* PbFCl-type BaClF: BEEF-vdW elastic constant C33 52.5 GPa, elastic constant C44 17.7 GPa, elastic constant C66 19.5 GPa; vs measured: C33 = 65.6 GPa (sound velocities), C44 = 20.4 GPa (sound velocities), C66 = 23.8 GPa (sound velocities)
* magnetite (Fe3O4) (#227): GGA-PBE G (polycrystalline average) 54.6 GPa, Young's modulus of a randomly oriented polycrystal 148 GPa, polycrystalline Poisson's ratio ν 0.355, elastic constant C11 232 GPa, elastic constant C12 139 GPa, elastic constant C13 139 GPa; vs measured: shear modulus = 60.3 GPa (magnetite, inverse spinel, single crystal, VRH average from single-crystal constants, GHz ultrasonic interferometry), Young's modulus = 230 GPa (cubic, polycrystal, 293 K, isotropic average from single-crystal data), Poisson's ratio = 0.263 (cubic, polycrystal, 293 K, isotropic average from single-crystal data), C11 = 273 GPa (magnetite, single crystal, 298 K), C12 = 106 GPa (magnetite, single crystal, 298 K)